Calculated properties

formula  space group  case  functional  remark  highest phonon wavenumber at q = 0 (without LO–TO splitting) [cm⁻¹]  measured
TiOsAl2  F-43m  -  BEEF-vdW  without LO-TO splitting  374  -
wurtzite BeTe  P6_3mc  under 4 GPa pressure  HSE06  without LO-TO splitting  552  BeTe (F-43m): highest zone-centre phonon 461 cm⁻¹ (film, Raman scattering)
Y3GaO6  Cmc2_1  under 12 GPa pressure  SevenNet-l3i5 (machine-learned potential)  without LO-TO splitting  675  -
W2AlC  P6_3/mmc  -2.25% biaxial strain in (10-10), no Poisson relaxation  PET-MAD-S 1.6 (machine-learned potential)  without LO-TO splitting  661  -
Ca2LaN2  R-3m  -  HSE06+D3(BJ)  without LO-TO splitting  523  -
Mg2AuCu3  R-3m  -  PBEsol  without LO-TO splitting  302  -
KLa2RuO6  C2/m  -  r2SCAN  not the ground state; without LO-TO splitting  687  -
Li2ZnBr4  P-42m  -  r2SCAN  without LO-TO splitting  333  -
Al3NAs2  I-4m2  under 8 GPa pressure  r2SCAN  without LO-TO splitting  544  -
ScZrAl  I4mm  -  PET-OMat-S (machine-learned potential)  without LO-TO splitting  286  -
InGeTe  R-3m  -  rVV10  without LO-TO splitting  228  -
SrSnTe2  Cm  -  PET-MAD-S 1.6 (machine-learned potential)  without LO-TO splitting  143  -